Simulation summary

| Crystal | Space group | System | lab value | Method | Volume [Å³ per atom] |
|---|---|---|---|---|---|
| NbZr3O8 (niobium zirconium oxide) | P-4m2 | at a pressure of 3 GPa | - | SevenNet-0 (machine-learned potential) | 11.4 |
| MoS2Se2Ta | P3m1 | - | - | LDA | 18.9 |
| CuPt-ordered In0.5Al0.5P | - | - | - | PBEsol+D3(BJ) | 22.2 |
| InAlO3 (indium aluminum oxide) | R-3 | - | - | MACE-MPA-0+D3(BJ) (machine-learned potential) | 10.6 |
| As3CdCsO6 | R3 | - | - | MACE-MPA-0 (machine-learned potential) | 21.7 |
| TlF | F-43m | - | TlF (Pma2): volume 21.63 Å³/atom (diffraction) | PBE | 29.0 |
| ordered Hf0.25Ti0.75Si0.5Ge0.5 | Pm | at a pressure of 1.5 GPa | - | LDA | 15.2 |
| WRuCuAl | Pmmm | at 7.5 GPa | - | r²SCAN | 13.5 |